Sn8SSe5Te2 (No. 6) / optB88-vdW / average volume per atom 31 Å³/atom
In5GaAl2P6Sb2 (No. 6) / SCAN / average volume per atom 25 Å³/atom
SrCd (Pm-3m) / DFT-PBE / average volume per atom 34 Å³/atom [expt.: volume 32.07 Å³/atom (diffraction)]
ZrW2N3 (No. 36) / DFT-PBEsol / average volume per atom 11 Å³/atom
Cd4TeSe3 (P-43m) / bond-order (force field) / average volume per atom 29 Å³/atom
B1 LiCl / PET-MAD-S 1.6 (machine-learned potential) / average volume per atom 17 Å³/atom [expt.: volume 17.00 Å³/atom (diffraction)]
Fe2NiC (No. 9) / DFT-PBEsol / average volume per atom 10 Å³/atom
La4AsN3 (No. 221) / RPBE / average volume per atom 22 Å³/atom
Cd3HgTe4 (No. 8) / DFT-PBEsol / average volume per atom 34 Å³/atom
Hf4ZrTi2IrSi8 (No. 6) / DFT-PBEsol / average volume per atom 16 Å³/atom
Cd3Zn2S3Te2 (No. 1) / PET-OMAD-S (machine-learned potential) / average volume per atom 26 Å³/atom
Bi2Te3 (No. 166) / PET-OMAD-S+D3(BJ) (machine-learned potential) / average volume per atom 32 Å³/atom [expt.: volume 33.87 Å³/atom (diffraction)]
CsSbF6 (No. 148) / optB88-vdW / average volume per atom 18 Å³/atom [expt.: volume 18.62 Å³/atom (diffraction)]
Cs5KZnSe4 (No. 9) / DFT-PBE / average volume per atom 41 Å³/atom
Sn2ZrTiO6 (No. 99) / SevenNet-l3i5 (machine-learned potential) / average volume per atom 14 Å³/atom
PtNiSi2 (No. 31) / SevenNet-l3i5 (machine-learned potential) / average volume per atom 14 Å³/atom
Sr2CaGa3Ge3H3 (No. 146) / revPBE+D3(BJ) / average volume per atom 18 Å³/atom
Ga4AsP3 (No. 215) / DFT (LDA) / average volume per atom 20 Å³/atom
Pb9Cd3Se4S2Te6 (No. 12) / DFT-r2SCAN / average volume per atom 30 Å³/atom
rock-salt CsF (Fm-3m) / DFT-PBEsol / average volume per atom 26 Å³/atom [expt.: volume 27.11 Å³/atom (diffraction)]
body-centered cubic K / revPBE+D3 / average volume per atom 72 Å³/atom [expt.: volume 71.77 Å³/atom (66 K, diffraction)]
Cd3ZnTe4 (No. 8) / DFT-PBEsol / average volume per atom 32 Å³/atom
In3Al2As5 (R3m) / DFT-r2SCAN / average volume per atom 26 Å³/atom
brookite TiO2 (Pbca) / Buckingham (force field) / average volume per atom 11 Å³/atom [expt.: volume 10.72 Å³/atom (diffraction)]
Mn (No. 229) / DFT-PBEsol (remark: doubtful) / average volume per atom 10 Å³/atom [expt.: Mn (I-43m): volume 12.20 Å³/atom (diffraction)]
MnP-type WP (Pnma) / DFT-PBEsol / average volume per atom 14 Å³/atom [expt.: volume 14.39 Å³/atom (diffraction)]
Cs4CdAsP (No. 160) / DFT-r2SCAN / average volume per atom 47 Å³/atom
Hg4TeSe3 (No. 215) / Stillinger-Weber (force field) / average volume per atom 29 Å³/atom
GdVO4 (No. 141) / DFT-PBE / average volume per atom 14 Å³/atom [expt.: volume 13.86 Å³/atom (293 K, diffraction)]
Cd4S3Te (Pmm2) / Stillinger-Weber (force field) / average volume per atom 27 Å³/atom
Mg4S3Te (No. 6) / MACE-MPA-0 (machine-learned potential) / average volume per atom 26 Å³/atom
Ge4Si (No. 12) / DFT (LDA) / average volume per atom 22 Å³/atom